{"compound": "Na2TiGeO5", "space_group": "P4/nmm", "system": "(001)-oriented surface", "method": "the study of adsorption in HSE06+D4 (starting from r2SCAN's structures)", "remark": "at this coverage", "adsorption energy of OH by HSE06+D4 [eV]": 2.632}
{"compound": "potassium zinc oxide (K2Zn2O3)", "space_group": "P2_1/c", "system": "point defect Cu_i", "method": "r2SCAN, against HSE06's band edges", "defect's deepest level, from the nearer band edge [eV]": 0.63}
{"compound": "Ta16GaC8As7", "space_group": "P-6m2", "method": "r2SCAN", "net moment [μB/atom]": 0.00}
{"compound": "Cu2InBSe4", "space_group": "I-42m", "method": "r2SCAN", "bulk modulus [GPa]": 77}
{"compound": "tantalum tungsten oxide (Ta2W2O11)", "space_group": "R-3m", "system": "point defect Mo_Ta", "method": "the study of a defect (r2SCAN+rVV10, against HSE06's band edges)", "defect's formation energy in mid-gap, under the growth that favours it [eV]": -0.42, "defect's formation energy in mid-gap on its cheapest site, under the growth that favours it [eV]": -0.42}
{"compound": "PrLuSe3", "space_group": "Pnma", "method": "HSE06 with spin-orbit coupling where it matters, at 300 K", "remark": "without spin-orbit coupling", "density-of-states mass of the holes in HSE06 [mₑ]": 0.74}
{"compound": "barium strontium oxide (Ba3SrO4)", "space_group": "Pm-3m", "method": "r2SCAN0", "calculated least direct gap [eV]": 4.39, "density [g/cm³]": 5.82, "energy above competing phases [meV/atom]": 37}
{"compound": "Sr3CaHf4O12", "space_group": "P4/mmm", "system": "(101) surface", "method": "r2SCAN", "remark": "perhaps lowered by a distortion", "surface energy [J/m2]": 1.28}
{"compound": "defect chalcopyrite HgGa2Se4", "space_group": "I-4", "method": "r2SCAN", "bulk modulus [GPa]": 38, "experiment": "bulk modulus = 39 GPa (powder, high-pressure XRD to 13.2 GPa in methanol-ethanol)"}
{"compound": "CuAu-ordered Ga2AsP", "method": "the study of doping limits (r2SCAN+rVV10, against HSE06's band edges)", "n-type doping limit below the conduction-band bottom [eV]": -0.06, "p-type doping limit above the valence-band top [eV]": -0.80, "lower doping limit [eV]": -0.80}
{"compound": "CaSnGeO5", "space_group": "C2/c", "method": "HSE06", "calculated band gap [eV]": 4.52}
{"compound": "ScIn15Te8Se16", "space_group": "Cm", "method": "HSEsol", "energy of formation [eV/atom]": -0.61}
{"compound": "BaPt4In4 intermetallic", "space_group": "P4_2/nmc", "method": "r2SCAN", "net moment [μB/atom]": 0.00}
{"compound": "lithium thallium oxide (LiTl3O2)", "space_group": "C2/m", "system": "(100)-oriented surface", "method": "band alignment in G0W0 (on r2SCAN's bands)", "remark": "about 0.5 eV less on a face of like energy", "barrier for electrons from GaAs by G0W0 at the most stable face [eV]": 0.24}
{"compound": "ErZnAsO", "space_group": "P4/nmm", "method": "r2SCAN+rVV10", "remark": "4f levels left out", "calculated least direct gap [eV]": 1.54}
{"compound": "cobalt manganese oxide (Co2Mn3O8)", "space_group": "Pmn2_1", "system": "(010)-oriented surface", "method": "r2SCAN", "ionization energy [eV]": 6.09}